Calculated properties

At the PBEsol level, RePd$_{6}$Au$_{2}$ (C2/m, #12) (+1% (010) biaxial strain) shows an average volume per atom of 15.0 Å³/atom.
According to r2SCAN, ZnBeSeTe (P3m1, #156) has an average volume per atom of 22.8 Å³/atom.
According to MACE-MPA-0+D3(BJ) (machine-learned potential), C8H8BrNO2 (P21) (at 1 GPa) (remark: doubtful: it relaxed to a cell whose proportions differ from the given one's by over 8%) has an average volume per atom of 10.7 Å³/atom. As measured, C8H8BrNO2 (P21) at ambient pressure has a volume of 10.97 Å³/atom (296 K, diffraction).
According to PBEsol, MoMnRuZn (F-43m, #216) has an average volume per atom of 13.2 Å³/atom.
At the PBEsol level, NaCa$_{2}$GaO$_{4}$ (I-42m, #121) shows an average volume per atom of 14.7 Å³/atom.
At the HSE06 level, Pb$_{3}$SnS$_{4}$ (C2/c, #15) (-1% uniaxial deformation along [001]) shows an average volume per atom of 26.0 Å³/atom.
According to PBEsol, Hf3TiC2Se2 (P-3m1) has an average volume per atom of 14.8 Å³/atom.
At the PET-OMat-S (machine-learned potential) level, BaNiO3 (barium nickelate) (No. 186) (+2% (10-10) biaxial strain) shows an average volume per atom of 14.0 Å³/atom. As measured, unstrained BaNiO3 (P63mc) has a volume of 13.20 Å³/atom (diffraction).
According to HSE06, Pt$_{2}$NiSi$_{3}$ (R3m, #160) (-1% (11-20) biaxial strain) has an average volume per atom of 15.1 Å³/atom.
According to r2SCAN, Ga2B3N5 (Cm) (+0.75% biaxial strain in the (010) plane) has an average volume per atom of 8.0 Å³/atom.
According to r2SCAN, Ti$_{3}$Mo$_{5}$ (P4/mmm, #123) (+1.2% (110) biaxial strain) has an average volume per atom of 15.8 Å³/atom.
According to r2SCAN, MgMnO$_{2}$ (P2$_{1}$/m, #11) has an average volume per atom of 10.0 Å³/atom.
According to PBEsol, Mg2InSbN4 (Pmn21) has an average volume per atom of 13.9 Å³/atom.
According to PET-OMat-S (machine-learned potential), Mn$_{3}$FePd$_{4}$ (P2/m, #10) (-0.5% (001) biaxial strain) has an average volume per atom of 14.7 Å³/atom.
According to PBEsol, ordered Ge$_{0.5}$Sn$_{0.5}$Pb$_{3}$C$_{3}$ (R3m, #160) has an average volume per atom of 19.6 Å³/atom.
At the r2SCAN+D4 level, BaIn$_{2}$O$_{4}$ (R-3m, #166) shows an average volume per atom of 17.1 Å³/atom. As measured, BaIn2O4 (P21/c) has a volume of 14.68 Å³/atom (diffraction).